Crystal & Symmetry & System & Functional & Remark & Result & expt. \\
\hline
ZrV$_3$Co$_4$Ge$_4$ & Pm, #6 & - & r²SCAN & - & heat of formation -0.3 eV/atom & - \\
ilmenite-type ZnSnO3 & R-3 & -3% uniaxial strain along [0001], other dimensions held & PBEsol+D3 & - & calculated bandgap 1.6 eV & unstrained ZnSnO3 (R-3): band gap = 3.7 eV (powder, optical absorption) \\
LaFI$_2$ & R3m, #160 & - & SCAN+rVV10 & - & average electron effective mass 1.23 mₑ & - \\
CoAg4Cu3 & P3m1 & -0.75% biaxial strain in the (10-10) plane & MACE-MPA-0 (machine-learned potential) & - & strain energy per atom 0.813 meV per atom; ⟨σ$_∥$⟩ (tension positive) -1.161 GPa & - \\
Cs2LiOsC6N6 & Fm-3m & - & MACE-MPA-0 (machine-learned potential) & - & lowest zone-center optical phonon frequency (negative if imaginary) -31.91 1/cm & - \\
Sn$_4$HgSe$_5$ & I4/mmm, #139 & - & PET-OMat-S (machine-learned potential) & - & mean atomic volume 27 Å³/atom & - \\
Zn4SSeTe2 & I-42m & - & PBE0 & - & calculated E$_g$ (direct) 2.624 eV; median photon energy of the optical transitions 6.598 eV & - \\
Cs$_3$SO$_4$H & P-43m, #215 & - & SevenNet-l3i5 (machine-learned potential) & - & mean atomic volume 24 Å³/atom & - \\
Cu$_8$Ag$_3$ & C2/m, #12 & - & r²SCAN & - & mean bond length between the Ag site and its 12 nearest neighbours 2.654 angstrom & - \\
ScMn$_2$ & Fd-3m, #227 & - & MACE-MPA-0 (machine-learned potential) & - & incompressibility 144 GPa & - \\
Mg4ZnS5 & R3m & - & LDA & - & average electron effective mass 0.23 mₑ & - \\
Zr$_2$Ni$_3$Cu$_3$ & R32, #155 & - & PBEsol & - & calculated bandgap 0.0 eV & - \\
Ag$_2$Cu$_2$Al & Imm2, #44 & -2% uniaxial strain along [100] & LDA & - & calculated bandgap 0.0 eV & - \\
Pt3GeS4 & Pmm2 & - & HISS & doubtful: it relaxed to a cell whose proportions differ from the given one's by over 8% & mean atomic volume 19 Å³/atom & - \\
hcp Li & P6$_3$/mmc, #194 & - & MACE-MPA-0 (machine-learned potential) & - & Debye temperature (elastic) 387.0 K & Debye temperature = 355 K (hcp, calorimetric, low-temperature limit) \\
Cu$_2$CdGeS$_4$ & Pmn2$_1$, #31 & at 12 GPa & r2SCAN-L & - & calculated E$_g$ (direct) 1.189 eV & Cu2CdGeS4 (wurtz-stannite, Pmn21) at ambient pressure: band gap = 2.0 eV (300 K, average or recommended value) \\